{"formula": "AlBNP", "sg": "P-6m2", "case": "on the lattice of AlBNAs", "xc": "HSE06", "computed band gap [eV]": 0.5}
{"formula": "Ge3Si11", "sg": "R3m, no. 160", "xc": "PBEsol", "remark": "without LO-TO splitting", "ω_max(Γ) [cm⁻¹]": 505}
{"formula": "CdI2-type HfSe2", "xc": "GW (G0W0@LDA)", "computed lowest direct bandgap [eV]": 1.945, "measured": "smallest direct gap 2.02 eV (1T, reflectivity)"}
{"formula": "cubic Li3Sb", "xc": "PBE", "remark": "without LO-TO splitting", "ω_max(Γ) [cm⁻¹]": 333}
{"formula": "ordered Ge0.625Si0.375", "sg": "Cm, no. 8", "case": "+1% equibiaxial strain in (001)", "xc": "PET-MAD-S 1.6 (machine-learned potential)", "strain energy per atom [meV atom⁻¹]": 2.138, "half-trace of the in-plane stress tensor (compression negative) [GPa]": 1.485}
{"formula": "TiSi2O6", "sg": "C222, no. 21", "case": "33% unlike-species pairs, C222 ordering", "xc": "r²SCAN", "remark": "doubtful: it includes the strain energy of another functional's geometry", "ΔE relative to the C222 ordered structure (67% unlike pairs) [meV atom⁻¹]": 14.27}
{"formula": "HfO2", "sg": "P42/nmc, no. 137", "xc": "RPBE", "remark": "doubtful: it includes the strain energy of another functional's geometry", "energy relative to the fluorite phase [meV atom⁻¹]": -38.66}
{"formula": "GeSb2Se2Te2", "sg": "R3m, no. 160", "case": "+2% [11-20] uniaxial strain", "xc": "rev-vdW-DF2", "average volume per atom [Å³ per atom]": 29}
{"formula": "CoCuMo2", "sg": "P4/mmm", "case": "on the lattice of CoCuAl2", "xc": "LAK", "magnetic moment per atom [μB per atom]": 0.6}
{"formula": "SrGeS3", "sg": "R32, no. 155", "xc": "PBE", "density ρ [g/cm³]": 3.493, "mean nearest-neighbour distance [Å]": 2.559, "a [Å]": 7.029, "c [Å]": 17.09, "average nearest-neighbor distance at the 2-coordinate S site [Å]": 2.509}
{"formula": "SnBa3O4", "case": "sheet, uniaxial ε = +2% along the shortest lattice translation", "xc": "PBEsol", "remark": "doubtful", "electron affinity (EA) [eV]": 2.8}
{"formula": "ordered Mg0.5Zn0.5O", "sg": "Pmn21, no. 31", "case": "-1.6% [001] uniaxial strain", "xc": "PET-MAD-S 1.6 (machine-learned potential)", "frequency of the lowest Γ-point optical mode (negative values denote imaginary frequencies) [cm⁻¹]": 77.66}
{"formula": "CeTe3", "case": "sheet, biaxial in-plane strain ε = +1%", "xc": "LDA", "largest local magnetic moment (spin contribution) [μB]": 0.638, "strain energy per atom [meV atom⁻¹]": 2.812, "mean in-plane 2D stress (positive = tensile) [N/m]": 2.017}
{"formula": "ordered Ga0.8Al0.2P", "sg": "R3m, no. 160", "xc": "r²SCAN+rVV10", "directional harmonic mean hole mass ⟨1/m_h*⟩⁻¹ [m_0]": 0.243}
{"formula": "ordered MoSSe0.5Te0.5", "sg": "P3m1, no. 156", "xc": "PET-MAD-S 1.6+D3(BJ) (machine-learned potential)", "frequency of the lowest Γ-point optical mode (negative values denote imaginary frequencies) [cm⁻¹]": 29.67}
{"formula": "SbBN2", "sg": "P3m1, no. 156", "xc": "SCAN", "remark": "doubtful: it includes the strain energy of another functional's geometry", "ΔH_f [eV/atom]": 0.4}
{"formula": "hexagonal WN", "sg": "P-6m2, no. 187", "case": "+2% equibiaxial strain in (0001)", "xc": "PBEsol", "average v_F [10⁵ m/s]": 7.121, "strain energy per atom [meV atom⁻¹]": 15.78, "half-trace of the in-plane stress tensor (compression negative) [GPa]": 12.40}
{"formula": "Ga2Y", "sg": "P6/mmm, no. 191", "case": "-3% [0001] uniaxial strain", "xc": "LAK", "remark": "doubtful", "strain energy per atom [meV atom⁻¹]": 8.664}
{"formula": "SnPbSSe", "case": "sheet, +1.5% biaxial strain in its plane", "xc": "PBE", "computed band gap [eV]": 1.0}
{"formula": "Sn2Si2CGe3", "sg": "R3m, no. 160", "case": "P = 3 GPa", "xc": "r²SCAN", "computed band gap [eV]": 0.0}
{"formula": "Al4InScN6", "sg": "Cm, no. 8", "xc": "PBE", "computed band gap [eV]": 2.7}
{"formula": "Zr4CoPt3Si4", "sg": "Pm", "xc": "r²SCAN", "density of states within about 0.4 eV of the Fermi energy [states/eV per atom]": 0.400}
{"formula": "Ge2C3", "sg": "R-3m", "xc": "rVV10", "average volume per atom [Å³ per atom]": 12}
{"formula": "Cr2Nb2C3", "sg": "I4/mmm", "xc": "PBEsol", "average volume per atom [Å³ per atom]": 11}